Computed values

1. Fe7Co intermetallic [I4/mmm]: r2SCAN second-order elastic constant C13 158.8 GPa, second-order elastic constant C33 235.1 GPa, second-order elastic constant C44 105.9 GPa, largest on-site spin moment 2.812 μ_B, isotropic Poisson ratio (VRH) 0.321, longitudinal wave velocity of the polycrystalline aggregate 5.924 km s⁻¹
2. InAl4P2As3 [I-4m2]: optB86b-vdW E_f -0.47 eV/atom
3. Ag2VPO6 [C2/m], -1% biaxial strain in the (100) plane: HSE06 length of lattice vector a 12.70 angstrom, lattice constant b 6.194 angstrom, c-axis length 6.330 angstrom, mass density 5.250 g/cc, average nearest-neighbour interatomic distance 1.701 angstrom, shortest V nearest-neighbour distance 1.610 angstrom; vs expt.: Ag2VPO6 (C2/m): a = 12.431, b = 6.298, c = 6.3 Å (single crystal, single-crystal X-ray diffraction, on the paper's own axes)
4. PtPd2Al intermetallic [Fmmm], -2% [100] uniaxial strain: EAM (force field) (remark: doubtful) E(ε) − E(0) 1.952 meV/atom, stress along the uniaxial loading direction (positive for tension) -2.032 GPa
5. CaZrWO6 [P312]: r2SCAN mean atomic volume 13.5 Å³/atom
6. CsAlSe2 (cesium aluminum selenide) [C2/c]: HSE06 computed energy band gap 3.75 eV
7. SnSiSe [P4/nmm]: PBEsol mean atomic volume 21.6 Å³/atom
8. Ni5Sn intermetallic [Cmmm], biaxial ε_∥ = +2%, (001) plane: r2SCAN density of states within about 0.2 eV of the Fermi energy 1.384 states/eV per atom, E(ε) − E(0) 5.061 meV/atom, average in-plane stress (σ_xx + σ_yy)/2 (tensile > 0) 3.356 GPa
9. FeIr2 intermetallic [Fmmm]: r2SCAN mean atomic volume 13.6 Å³/atom
10. Zn2Ga2N2SO [Pm]: PBEsol G_H 58.24 GPa, Young's modulus (Voigt–Reuss–Hill average) 152.4 GPa, isotropic Poisson ratio (VRH) 0.308, longitudinal wave velocity of the polycrystalline aggregate 6.238 km s⁻¹, transverse sound velocity v_t of the polycrystalline aggregate 3.283 km s⁻¹
11. HfCr3Al2C2 (hafnium chromium aluminum carbide) [P3m1]: HSE06 second-order elastic constant C33 318.7 GPa, second-order elastic constant C44 160.3 GPa, isotropic Poisson ratio (VRH) 0.205, longitudinal wave velocity of the polycrystalline aggregate 7.264 km s⁻¹, transverse sound velocity v_t of the polycrystalline aggregate 4.426 km s⁻¹, θ_D^el 635.7 K
12. InGaAl3Sb5 [R3m], R3m order with 29% unlike pairs: r2SCAN length of lattice vector a 4.419 angstrom, c-axis length 54.12 angstrom, mass density 4.760 g/cc, average nearest-neighbour interatomic distance 2.683 angstrom
13. Sc6WO12 (scandium tungsten oxide) [R-3], external pressure of 1.5 GPa: M11 computed minimum direct energy gap 10.34 eV
14. V2Se [P4/nmm]: HSE06+D3(BJ) computed energy band gap 0.00 eV
15. BaLuAgS2Te [Cmcm]: r2SCAN electron effective mass 0.70 m0
16. SiI3 [R-3]: r2SCAN+D3(BJ) directionally averaged hole effective mass (harmonic mean) 1.352 m0, G_H 4.99 GPa, Young's modulus (Voigt–Reuss–Hill average) 12.25 GPa, second-order elastic constant C11 16.89 GPa, second-order elastic constant C12 4.10 GPa
17. Cd3MgS2Te2 [Pmm2], -1.6% biaxial strain in the (100) plane: MS2 electron effective mass 0.14 m0
18. GeS2 [P42/nmc]: r2SCAN+D3(BJ) electron effective mass 0.24 m0
19. KScBi2O6 [R3], R3 order with 25% unlike pairs: SevenNet-l3i5 (machine-learned potential) mean atomic volume 14.8 Å³/atom
20. GaAl2B2Sb5 [R3m]: HSE06 computed energy band gap 0.20 eV
21. ordered SrAu5Al0.5Ga0.5 [P-4m2], -1% [001] uniaxial strain: PBEsol density of states within about 0.4 eV of the Fermi energy 0.344 states/eV per atom, stress along the uniaxial loading direction (positive for tension) -1.582 GPa
22. C6H7BrO3 [P1]: HSE06+D3 mean atomic volume 10.1 Å³/atom
23. TiPdGe (titanium palladium germanide) [P-6m2]: SCAN density of states within about 0.2 eV of the Fermi energy 0.435 states/eV per atom, ⟨v_F⟩ 4.140 10⁵ m/s
24. C2H6Hg [P21/c], +3.38% shear strain between [001] and [010]: HSE06+D3 (remark: doubtful) directionally averaged hole effective mass (harmonic mean) 1.946 m0
25. CsBrCl2 [P63/mmc], biaxial ε_∥ = +1%, (0001) plane: PBE0 computed minimum direct energy gap 4.702 eV
26. Cu2BiInSe4 [I-42m]: vdW-DF3-opt2 (remark: doubtful) directionally averaged hole effective mass (harmonic mean) 1.331 m0
27. Zr4CrN5 [R-3m]: MACE-MPA-0 (machine-learned potential) mean atomic volume 11.5 Å³/atom
28. Ti15Al6Bi2As (titanium aluminum bismuth arsenide) [Fmmm], lattice parameters set to Ti15In6Bi2As values: r2SCAN+D3(BJ)+SOC density of states within about 0.4 eV of the Fermi energy 0.884 states/eV per atom
29. Fr3RbBrCl3 [Amm2], lattice parameters set to Fr3KBrCl3 values: HSE06 computed energy band gap 5.33 eV
30. ordered Sr0.2Ba0.8Se0.8S0.2 [Immm]: LDA computed minimum direct energy gap 2.295 eV
31. MnGe (manganese germanide) [P213], -3% [001] uniaxial strain: HSE12s density of states within about 0.2 eV of the Fermi energy 0.412 states/eV per atom, spin polarisation of the electronic states near the Fermi level -50.95 %, largest on-site spin moment 3.518 μ_B; vs expt.: unstrained MnGe (B20 cubic, P213): ordered moment 1.83 μB (for Mn, 10 K, neutron powder diffraction)
32. RaSnCl6 (radium tin chloride) [R-3]: r2SCANh mean atomic volume 27.2 Å³/atom